Calculated properties

Q: What does optB88-vdW give for orthorhombic barium peroxide (Immm) (remark: without LO-TO splitting)?
A: The highest optical phonon frequency at Γ is 799 cm^-1.
In the lab, BaO2 (I4/mmm) shows a highest zone-centre phonon of 843 cm⁻¹ (powder, Raman).

Q: What does GGA-PBEsol give for Cu3Au-type Pt3In (+0.75% uniaxial strain along [111])?
A: The DOS within ~0.2 eV of EF is 0.757 states/eV per atom, the Fermi-surface average of vF is 3.929 10⁵ m/s, the E(ε) − E(0) is 0.700 meV per atom and the σ (uniaxial, tension positive) is 1.859 GPa.

Q: What does HSE give for rhombohedral BaPdLiGa (R3m)?
A: The average volume per atom is 24.8 Å^3/atom.

Q: What does HSE give for tetragonal CaGa3Al (I4mm) (on the lattice of BaGa3Al)?
A: The calculated energy band gap is 0.00 eV.

Task: estimate the HSE12+SOC result for hexagonal TiWCAs (P63mc).
Answer: calculated energy band gap 0.00 eV

Q: What does r²SCAN give for orthorhombic ordered BeCd0.5Zn0.5Se2 (Amm2)?
A: The electron effective mass is 0.18 m₀.

Q: What does GGA-PBEsol give for tetragonal In2Ga2BAs5 (I-4m2) (remark: without LO-TO splitting)?
A: The highest optical phonon frequency at Γ is 515 cm^-1.

Task: estimate the GGA-PBEsol result for GaAl3P2Bi2 (R3m) (+0.75% biaxial strain in the (0001) plane).
Answer: calculated energy band gap 0.00 eV

Task: estimate the GGA-PBEsol result for Nb4Ta3Mo2 (P-3m1).
Answer: bulk modulus B 210 GPa

Task: estimate the HSE result for hexagonal ScInSe2 (P63/mmc).
Answer: bulk modulus B 44 GPa

Q: What does GGA-PBEsol give for GaMoO4F (P4/nmm)?
A: The E_f is -2.06 eV atom⁻¹.

Q: What does MACE-MPA-0 (machine-learned potential) give for rhombohedral Pd3CuAu2In6 (R-3)?
A: The E_f is -0.30 eV atom⁻¹.

Q: What does LDA give for orthorhombic ordered Ga0.5Al0.5As0.5Sb0.5 (Pmm2)?
A: The average volume per atom is 25.1 Å^3/atom.

Task: estimate the revTPSS result for hexagonal Ti2Se (P63/mmc) (on the lattice of Hf2Se).
Answer: DOS within ~0.2 eV of EF 0.784 states/eV per atom

Task: estimate the GGA-PBEsol result for rhombohedral PbGe4SiN8 (R3m).
Answer: lowest Γ-point phonon frequency excluding acoustic modes (imaginary reported as negative) 81.75 cm^-1

Q: What does GGA-PBEsol give for tetragonal Zn5GaSn (P4/mmm) (remark: without LO-TO splitting)?
A: The highest optical phonon frequency at Γ is 188 cm^-1.

Task: estimate the MACE-MPA-0 (machine-learned potential) result for orthorhombic MgInNO (Pmc21).
Answer: lowest Γ-point phonon frequency excluding acoustic modes (imaginary reported as negative) 63.24 cm^-1

Task: estimate the vdW-DF3-opt2 result for monoclinic Sr4SeSBr4 (C2/m).
Answer: average volume per atom 32.9 Å^3/atom

Task: estimate the r²SCAN result for Cs3RbPd2TeSe3 (P1) (remark: doubtful: two programs disagree under PBEsol).
Answer: average distance d_avg from Te to the 2 nearest atoms 2.634 Å

Task: estimate the SCAN+rVV10 result for trigonal Ti2CO (P-3m1) (on the lattice of Ti2CN).
Answer: DOS within ~0.4 eV of EF 0.469 states/eV per atom

Q: What does r²SCAN give for Ti4GaC2Se (P-6m2)?
A: The ρ(300 K) is 20.4 μΩ-cm.

Q: What does SevenNet-l3i5 (machine-learned potential) give for orthorhombic KNa2AuS2 (Pnnm) (remark: doubtful: it relaxed to a cell whose proportions differ from the given one's by over 8%)?
A: The G_Hill is 6.98 GPa, the Young's modulus (Voigt–Reuss–Hill average) is 18.72 GPa, the Hill-averaged Poisson ratio is 0.341, the vL (polycrystal) is 2.915 km/s, the vt (polycrystal) is 1.431 km/s and the θD from elastic constants is 157.4 K.

Q: What does r²SCAN give for NiCuTe (F-43m)?
A: The lattice parameter a is 5.826 Å, the theoretical density is 8.393 g cm⁻³ and the mean nearest-neighbour distance is 2.523 Å.

Task: estimate the r²SCAN result for In4GaP3Bi2 (Imm2) (remark: metallic, and in good metals electrons carry most of the heat; the lattice part leaves out scattering by electrons, so may be too high).
Answer: lowest Γ-point phonon frequency excluding acoustic modes (imaginary reported as negative) 14.59 cm^-1, average lattice thermal conductivity at 300 K 2.853 W/mK and direction-averaged lattice contribution to the thermal conductivity at 300 K with every element isotopically pure 2.859 W/mK